Computed values

LDA run on InBP₂(112̄0) surface (P3m1), 7.3 Å thick layer finished: ionization potential (IP) = 5.07 eV
LAK run on monoclinic Ga₂Se₃(010) surface, 17.5 Å thick layer finished: calculated bandgap = 1.84 eV [observed: bulk Ga2Se3 (β, Cc): band gap 2.04 eV (77 K, indirect, electroabsorption)]
PBE run on Zr₆CN₅(010) surface (Cmmm), 13.7 Å thick layer finished: N(E) within ~0.2 eV of EF = 0.281 states/eV per atom
SevenNet-0 (machine-learned potential) run on FeCo₂Pd₃ (Cm) (remark: doubtful: it relaxed to a cell whose proportions differ from the given one's by over 8%) finished: shear modulus (VRH average) = 40.19 GPa, E_Hill = 109.7 GPa, largest normal-mode wavenumber at the simulation cell's Brillouin-zone center = 230.7 cm⁻¹, Poisson's ratio νH in the Hill approximation = 0.364, aggregate compressional wave velocity VP = 4.360 km/s, polycrystalline shear wave velocity = 2.015 km/s
PBEsol run on SrCaGaTaO₆ (I4̄) finished: average ε∞ = 4.574, directionally averaged long-wavelength refractive index = 2.139, optical anisotropy Δn (ne − no) = 0.028
r2SCAN+D3(BJ) run on MoTe₄Br (P1̄), two-dimensional structure, number of layers: 1 finished: nearest-neighbor distance averaged over all atoms = 2.762 Å, thickness d from the bottommost to the topmost atom = 4.603 Å, unit-cell parameter a = 6.839 Å, b = 15.81 Å
SevenNet-l3i5 (machine-learned potential) run on CdHgSTe (P3m1) finished: bulk modulus B0 = 37 GPa
PBE run on Si7Ge6Sn (Cm), neutral Si vacancy (site 7 of 7), 42-atom cell finished: mean radial shift ⟨Δr⟩ of the defect's first neighbours (negative if inward) = -0.252 Å, maximum host-atom displacement = 0.282 Å
PET-MAD-S 1.6 (machine-learned potential) run on Ti₂Ga (P6₃/mmc) finished: heat of formation = -0.47 eV per atom [observed: formation enthalpy -117 kJ/mol (powder, 298 K, direct synthesis calorimetry)]
PBEsol run on ordered Sn₀.₂₅Si₀.₇₅ (R3m), Ge_Si (next to 3 Si and 1 Sn), sublattice concentration 1/21 finished: substitution energy = -0.13 eV
HSEsol run on ordered Al₀.₇₅Ga₀.₂₅N (Pm3̄m), Vac_Ga×, 32-atom simulation cell (remark: doubtful) finished: total spin moment per cell = 0.500 Bohr magnetons, highest spin moment of any atom = 0.034 Bohr magnetons
PBEsol run on GaAlSe₃ (Cm) finished: mean atomic volume = 22.1 Å^3/atom
PBEsol run on InGaAlN₃ (P3m1), Cd_In (site 1 of 2), sublattice concentration 1/6 finished: substitution energy = 1.80 eV
r2SCAN run on WB (C2/c) finished: N(E) within ~0.4 eV of EF = 0.287 states/eV per atom
PBE run on LaY4N5 (R-3m), (11-20) surface, 3.5 Å film finished: surface energy = 1.31 J m-2
PBEsol run on Ga₂Al₃P₄As(112̄0) surface (R3m), 7.8 Å thick layer finished: CBM depth below vacuum = 4.36 eV
PBEsol run on WTiC2 (P-6m2), (11-20) surface, 5.4 Å film finished: nearest-neighbor distance averaged over all atoms = 2.019 Å, geometric slab thickness excluding atomic radii = 4.195 Å, separation of the closest pair of atoms = 1.938 Å
r2SCAN run on Hf2N2O (I4/mmm), (101) surface, 7.4 Å film finished: calculated bandgap = 3.03 eV
PBE run on HfZrN2 (C2/m), (010) surface, 6.5 Å film finished: E_vac − EF = 3.27 eV
PBEsol run on NaNbO3 (R3c) finished: calculated bandgap = 2.66 eV [observed: NaNbO3 (Pbcm): band gap 3.4 eV (approximate typical value)]
RPBE run on Sc₄In₃N₇ (C2/m), S_N (site 3 of 4), sublattice concentration 1/14 finished: calculated width of the largest electronic gap close to EF = 1.360 eV, calculated energy gap between occupied and unoccupied states = 0.000 eV
HSE06@PBE run on In2SeS (P3m1), sheet, 2 layers (remark: doubtful) finished: CBM depth below vacuum = 4.65 eV
PBEsol run on CaF2 (Pnma), (010) surface, 3.6 Å film finished: nearest-neighbor distance averaged over all atoms = 2.219 Å, geometric slab thickness excluding atomic radii = 2.010 Å, separation of the closest pair of atoms = 2.219 Å
RPBE run on Cd₃Mg₃SSe₅ (P3m1), P_Se (site 2 of 5), sublattice concentration 1/20 (remark: doubtful: the moment doesn't fit the electron count, so bands are partly filled on this k-mesh) finished: total spin moment per cell = 0.555 Bohr magnetons, highest spin moment of any atom = 0.118 Bohr magnetons